At the PBEsol level, monoclinic sodium copper oxide Na3Cu5O4 (Cm, no. 8) (-2.4% biaxial strain in the (001) plane, other dimensions held) (remark: doubtful) shows a mean in-plane stress, positive in tension of -3.826 GPa.
At the PBE+rVV10L level, cubic VZr intermetallic (Pm-3m, no. 221) (-1.2% uniaxial strain along [001]) shows a density of states within about 0.4 eV of the Fermi level of 1.153 states/eV per atom, a largest spin moment on one atom of 1.932 μB, an energy relative to the unstrained cell of 0.766 meV/atom and a uniaxial stress, positive in tension of -0.995 GPa.
According to LAK, orthorhombic C2Si3 (Imm2, no. 44) (remark: doubtful: it includes the strain energy of another functional's geometry) has a formation energy of 0.41 eV per atom.
At the PBE+D3(BJ) level, trigonal ordered ReS0.5SeTe0.5 (P3m1, no. 156) shows a density of states within about 0.2 eV of the Fermi level of 0.729 states/eV per atom, a spin polarisation near the Fermi level of 21.61 % and a largest spin moment on one atom of 0.388 μB.
At the PBE level, tetragonal Mn2AuIn intermetallic (P4/mmm, no. 123) shows a density of states within about 0.4 eV of the Fermi level of 0.590 states/eV per atom and a largest spin moment on one atom of 3.665 μB.
At the PBE+D3(BJ) level, rhombohedral lead mercury sulfide PbHgS2 (R3m, no. 160) shows a lowest optical phonon at the zone centre (negative if imaginary) of 50.81 cm⁻¹.
At the SevenNet-l3i5 (machine-learned potential) level, monoclinic ordered MgGe0.5Si0.5O3 (Cc, no. 9) (+1.2% uniaxial strain along [010]) shows an energy relative to the unstrained cell of 0.511 meV/atom and a uniaxial stress, positive in tension of 1.156 GPa.
According to SevenNet-0 (machine-learned potential), orthorhombic iron manganese nickel boride Fe2MnNi3B6 (Amm2, no. 38) has a bulk modulus of 219 GPa.
According to PBE, tetragonal lithium manganese cobalt arsenide Li2MnCoAs2 (P-4m2, no. 115) (+1.2% biaxial strain in the (001) plane) (remark: doubtful) has a strain normal to the (001) plane of -0.843 %.
At the PBE level, hexagonal ordered Ge0.75Si0.25 (P-6m2, no. 187) (+2% uniaxial strain along [0001]) shows an energy relative to the unstrained cell of 4.120 meV/atom and a uniaxial stress, positive in tension of 2.840 GPa.
According to vdW-DF-cx, monoclinic Pd2AuAg intermetallic (C2/m, no. 12) has a volume of 15.8 Å³ per atom.
According to PBE, cubic BaCaYAsO6 (F-43m, no. 216) (remark: doubtful) has a hole mass (harmonic mean over directions) of 1.354 m_e.
At the PET-OMat-S (machine-learned potential) level, orthorhombic ZrTaSiGe (Pmm2, no. 25) shows a volume of 17.7 Å³ per atom.
At the vdW-DF-cx level, orthorhombic FeCoMnNi intermetallic (Pmmm, no. 47) (on the lattice of FeCoPtNi) shows a density of states within about 0.2 eV of the Fermi level of 1.645 states/eV per atom, a mean Fermi velocity of 2.291 10⁵ m/s, a spin polarisation near the Fermi level of -17.72 % and a largest spin moment on one atom of 2.878 μB.
At the PBEsol level, rhombohedral AuAgAl intermetallic (R3m, no. 160) (+3.6% shear strain between [0001] and [11-20]) shows a mean distance to the nearest neighbour of 2.631 Å, a shortest distance from Al to its first shell of neighbours of 2.615 Å and a longest distance from Al to its first shell of neighbours of 2.967 Å.
According to PBEsol, monoclinic tungsten iron nickel boride W4FeNiB4 (C2/m, no. 12) (-1.5% biaxial strain in the (100) plane) has a calculated band gap of 0.00 eV.
At the PBE level, rhombohedral tantalum boride Ta4B3 (R3m, no. 160) (on the lattice of Ta4C3) shows a density of states within about 0.2 eV of the Fermi level of 0.434 states/eV per atom.
At the B3LYP level, GaZnInO4 (R3m) shows a calculated band gap of 3.29 eV. In experiments on GaZnInO4 (R-3m), the band gap is 3.5 eV (single crystal).
According to PBEsol, cubic Ga4Sb3N (P-43m, no. 215) has a formation energy of 0.04 eV per atom.
According to rSCAN, TiNbCu6 (Pmm2) (remark: doubtful: it includes the strain energy of another functional's geometry) has a formation energy of 0.00 eV per atom.
At the PET-OMat-S (machine-learned potential) level, orthorhombic ordered InSe0.125S0.125Te0.75 (Cmm2, no. 35) (remark: without LO-TO splitting) shows a highest zone-center phonon frequency of 280 cm⁻¹.
According to PBE, Hf2ZrSi3N8 (P1) (remark: doubtful: it includes the strain energy of another functional's geometry) has a formation energy of -1.27 eV per atom.
According to PBE, tetragonal ordered Sn0.25Si0.75 (P-4m2, no. 115) (+1.5% biaxial strain in the (001) plane) has a lattice constant a of 4.121 Å, a lattice constant c of 5.721 Å, a density of 3.468 g/cm³, a mean distance to the nearest neighbour of 2.470 Å, a shortest distance from Sn to its first shell of neighbours of 2.594 Å and a longest distance from Sn to its first shell of neighbours of 2.594 Å.
According to LDA, wurtzite SiGe (P63mc) (-1% uniaxial strain along [1-100]) has a calculated band gap of 0.24 eV. Experimentally, Si0.5Ge0.5 (alloy, amorphous) has an optical gap of 1.43 eV (film, hydrogenated a-Si,Ge:H, about 50 at.% Ge, magnetron sputtered, Tauc plot).
According to HSE06@PBE, Ba2BiTaO6 (R-3) (+2% biaxial strain in the (0001) plane) has a calculated smallest direct gap of 3.596 eV. In the lab, Ba2BiTaO6 (R-3) shows a band gap of 3.2 eV (film, 40 nm, optical absorption).
At the PET-OMat-S (machine-learned potential) level, rhombohedral tantalum titanium carbide Ta2TiC2 (R-3m, no. 166) shows a lowest optical phonon at the zone centre (negative if imaginary) of 92.46 cm⁻¹.
According to PW91+SOC, hexagonal close-packed Zr (-1.5% biaxial strain in the (10-10) plane) has a density of states within about 0.2 eV of the Fermi level of 1.040 states/eV per atom.
At the PET-OMat-S (machine-learned potential) level, orthorhombic titanium niobium molybdenum nitride TiNbMoN3 (Imm2, no. 44) (remark: without LO-TO splitting) shows a highest zone-center phonon frequency of 602 cm⁻¹.
According to PBEsol, orthorhombic ZrSi3O8 (Cmmm, no. 65) (on the lattice of GeSi3O8) has a calculated smallest direct gap of 3.086 eV.
At the PET-OMat-S+D3(BJ) (machine-learned potential) level, rhombohedral sodium neodymium sulfide NaNdS2 (R-3m, no. 166) (remark: without LO-TO splitting) shows a highest zone-center phonon frequency of 267 cm⁻¹.
At the PBEsol level, a two-dimensional (2D) nanosheet of hafnium selenide HfSe2 shows a lattice constant a of 3.708 Å, a mean distance to the nearest neighbour of 2.654 Å, a height between the outermost atoms of 3.139 Å, a shortest distance from Hf to its first shell of neighbours of 2.654 Å and a longest distance from Hf to its first shell of neighbours of 2.654 Å.
At the PBEsol level, orthorhombic TaW2 intermetallic (Fmmm, no. 69) (-2.4% uniaxial strain along [001]) shows a longest distance from W to its first shell of neighbours of 2.796 Å and a mean transverse strain of 0.844 %.